Calculations on B6P3AsSb2 (space group #6) with SevenNet-0 (machine-learned potential) yield a lowest optical phonon at the zone centre (negative if imaginary) of 82.07 cm⁻¹. When BN (P63/mmc) is measured, the band gap is 6.0 eV (hexagonal (α-BN), approximate). Calculations on h-boron nitride with B3LYP yield a theoretical band gap of 5.23 eV. With PBE, we obtain for SrPbTi2O6 (space group #123) (+2.4% biaxial strain parallel to (001), zero out-of-plane strain) a mean in-plane stress, positive in tension of 8.422 GPa. With PBE, we obtain for GaB5P6 (space group #8) (+1.5% biaxial strain parallel to (001)) a volume of 13.4 Å³/atom. With GFN1-xTB (tight binding), we obtain for NbWS4 (space group Cm) (+0.8% uniaxial strain along [001]) a density of states within about 0.2 eV of the Fermi level of 0.715 states/eV per atom, an energy relative to the unstrained cell of 0.439 meV/atom and a uniaxial stress, positive in tension of 1.101 GPa. With MACE-MPA-0 (machine-learned potential), we obtain for Pb2TiSnO6 (space group #25) (under uniaxial strain of +0.5% in the [100] direction) an energy relative to the unstrained cell of 0.156 meV/atom and a uniaxial stress, positive in tension of 0.734 GPa. With GFN1-xTB (tight binding), we obtain for Si2CGe (space group #160) a volume of 16.6 Å³/atom. Calculations on PdCoNi6 (space group #123) with PW91 yield a net moment of 0.74 μB/atom. As measured, CdTe (F-43m) has a volume of 34.01 Å³/atom (diffraction). Calculations on hexagonal cadmium telluride with PBEsol yield a volume of 33.9 Å³/atom. Experimentally, KCu2TaSe4 (Ama2) has a = 7.662, b = 18.829, c = 5.66 Å (diffraction, on the paper's own axes). With r2SCAN, we obtain for KCu2TaSe4 (space group #40) (-1% biaxial strain parallel to (010)) a lattice constant a of 7.669 Å, a lattice constant b of 19.27 Å, a lattice constant c of 5.621 Å, a density of 5.300 g/cm³, a mean distance to the nearest neighbour of 2.551 Å and a shortest distance from K to its first shell of neighbours of 3.456 Å. Calculations on Ti2TaC2N (space group I4mm) with PW91 yield a density of states within about 0.2 eV of the Fermi level of 0.344 states/eV per atom. With PBE, we obtain for hafnium diselenide (HfSe2) (space group #14) (-2% biaxial strain parallel to (100)) a lowest optical phonon at the zone centre (negative if imaginary) of 50.68 cm⁻¹. With LDA, we obtain for NiBN2 (space group P-3m1) (at 8 GPa) a theoretical band gap of 0.00 eV. With rigid-ion Morse (force field), we obtain for BaSrZrGeO6 (space group #216) a volume of 13.0 Å³/atom. With LDA, we obtain for GeSn2C2 (space group R3m) a volume of 16.7 Å³/atom. With vdW-DF-C09, we obtain for Mo2VReS8 (space group #187) a density of states within about 0.4 eV of the Fermi level of 0.396 states/eV per atom, a spin polarisation near the Fermi level of 1.38 % and a largest spin moment on one atom of 0.453 μB. With PBE, we obtain for hexagonal molybdenum phosphide a lowest optical phonon at the zone centre (negative if imaginary) of 393.2 cm⁻¹. Calculations on InGaO2 (space group Cmmm) with vdW-DF-cx yield an energy of formation of -1.33 eV/atom. Measurements on Fe (Im-3m) find a shear modulus of 81.4 GPa (α), a Young's modulus of 212 GPa (polycrystal, 293 K, flexural resonance) and a C11 of 234 GPa (single crystal, 300 K). Calculations on Fe (space group Im-3m) (started as bcc) with PBEsol yield a density of states within about 0.2 eV of the Fermi level of 0.906 states/eV per atom, a mean Fermi velocity of 4.188 10⁵ m/s, a spin polarisation near the Fermi level of 47.51 %, a shear modulus (Hill average) of 100.3 GPa, a Young's modulus (Hill average) of 262.4 GPa and an elastic constant C11 of 324.3 GPa. With WC, we obtain for BST50 (BaSrTi2O6) (space group #8) a volume of 12.2 Å³/atom. Experimentally, HgTe (F-43m) has a hole mass of 0.42 m_e (from low-temperature measurements). Calculations on cinnabar-type mercuric telluride with r2SCAN yield a hole mass (harmonic mean over directions) of 0.718 m_e. With PBE, we obtain for NaBaZrBiO6 (space group P4/nmm) (-1.5% uniaxial strain along [110]) a volume of 14.7 Å³/atom. With r2SCAN+rVV10, we obtain for layered LiMoO2 (space group #166) (remark: doubtful: it includes the strain energy of another functional's geometry) an energy of formation of -2.08 eV/atom. With PBEsol, we obtain for Ba2CaAs2 (space group #36) (+2.4% biaxial strain parallel to (001)) a volume of 35.3 Å³/atom.